Ir2Ti6Ta3Hf (R3m) by DFT (PBEsol) -> v_L (polycrystal) 4.887 km/s, transverse sound velocity v_t of the polycrystalline aggregate 2.524 km/s, elastic-constant Debye temperature T_D 330.2 K
MoHfS3Te (P3m1), at 2 GPa by HSE06+D3(BJ) -> volume per atom 19.0 A^3/atom
Al4GaN2Sb3 (I-4m2) by DFT (r2SCAN) -> volume per atom 19.5 A^3/atom
AgPd2Lu (C2/m) by MS-B86bl -> DOS near E_F (about ±0.4 eV) 0.367 states/eV per atom
B4P2BiSb (P-4m2) by RPA@r²SCAN -> formation energy 0.15 eV/atom
VB (I4_1/amd) by DFT (r2SCAN) -> electron-phonon resistivity at 300 K 13.2 μΩ·cm; vs observed: VB (Cmcm): resistivity 35 μΩ cm (approximate)
Ga2InYN4 (P3m1) by DFT-LDA -> volume per atom 13.6 A^3/atom
SnAu2BaS2Se2 (C2) by DFT-LDA (remark: doubtful: it includes the strain energy of another functional's geometry) -> formation energy -0.73 eV/atom
IrAsTe (P2_13) by DFT (r2SCAN) -> volume per atom 19.9 A^3/atom
Zn3Mg2Te5 (I-4m2), +1.5% [110] uniaxial strain by DFT (PBEsol) -> static ε_r 10.1
cubic Hf3N4, -1.5% [110] uniaxial strain by PET-MAD-S 1.6 (machine-learned potential) -> frequency of the lowest Γ-point optical mode (negative values denote imaginary frequencies) 85.04 cm^-1
La2AsSe (R-3m) by vdW-DF3-opt1 -> DOS near E_F (about ±0.2 eV) 0.403 states/eV per atom, ⟨v_F⟩ 6.256 10⁵ m/s
AuNiIn (F-43m) by BEEF-vdW -> formation energy 0.15 eV/atom
Pd4Y3LaO10 (Pm), -1.2% biaxial strain parallel to (001) by PET-MAD-S 1.6 (machine-learned potential) -> volume per atom 12.8 A^3/atom
Ni4Sr2Si3Ge (Amm2) by MACE-MPA-0 (machine-learned potential) -> volume per atom 17.2 A^3/atom
SnGa2MgN4 (Pmm2) by TASK -> electron band mass 0.19 mₑ
CuK4CsO2Se (P4/mmm), +0.75% [001] uniaxial strain by MACE-MPA-0 (machine-learned potential) -> strain-induced change in total energy 0.259 meV/atom, uniaxial tensile stress (negative in compression) 0.361 GPa
W3Ta5 (P4/mmm) by hybrid DFT (HSE06) -> formation energy -0.08 eV/atom
AlNaSe2 (C2/c) by HISS -> calculated lowest direct bandgap 4.069 eV
Cu2ScMg (Fm-3m) by DFT-LDA -> volume per atom 15.0 A^3/atom
Pb2CdBeP4 (I-4) by PET-OMAD-S (machine-learned potential) -> bulk elastic modulus 61 GPa
wurtzite InP, -0.8% biaxial strain parallel to (11-20) by DFT (PBEsol) (remark: without LO-TO splitting) -> highest-frequency Γ mode without LO–TO splitting 333 cm^-1; vs observed: unstrained InP (zincblende, F-43m): highest zone-centre phonon 308.2 cm⁻¹ (4.2 K, quoted from earlier work)
Nb2SrBaO6 (Fm-3m), at 7.5 GPa by DFT-LDA -> DOS near E_F (about ±0.2 eV) 0.230 states/eV per atom
Bi2STeCl2 (P3m1) by DFT-LDA -> calculated lowest direct bandgap 0.924 eV
Pt2Ge (I4/mmm) by DFT (r2SCAN) -> electron-phonon resistivity at 300 K 5.9 μΩ·cm
K2SrSnS4 (I-42m), -3% biaxial strain in the (001) plane by HLE16 -> calculated bandgap energy 2.99 eV
SiC (P-6m2), at 4 GPa by DFT-LDA -> calculated lowest direct bandgap 1.623 eV; vs observed: SiC (cubic, F-43m) at ambient pressure: smallest direct gap 6.0 eV (300 K)
Ba2Ge3Sn (Pmm2) by rSCAN -> DOS near E_F (about ±0.2 eV) 0.418 states/eV per atom
AgTiZr (I4mm) by hybrid DFT (HSE06) -> bulk elastic modulus 112 GPa
Na2LiTlI4 (Cmmm), +1% biaxial strain in the (010) plane by DFT-LDA -> strain-induced change in total energy 0.973 meV/atom, average in-plane stress (tensile positive) 0.482 GPa
InAlO2 (I4mm), +2% [110] uniaxial strain by DFT (r2SCAN) (remark: without LO-TO splitting) -> highest-frequency Γ mode without LO–TO splitting 625 cm^-1
pseudocubic Si3P4 (P-43m), (110)-plane biaxial strain: +1.5%, cell clamped out of plane by PBE0-1/3 -> calculated bandgap energy 2.17 eV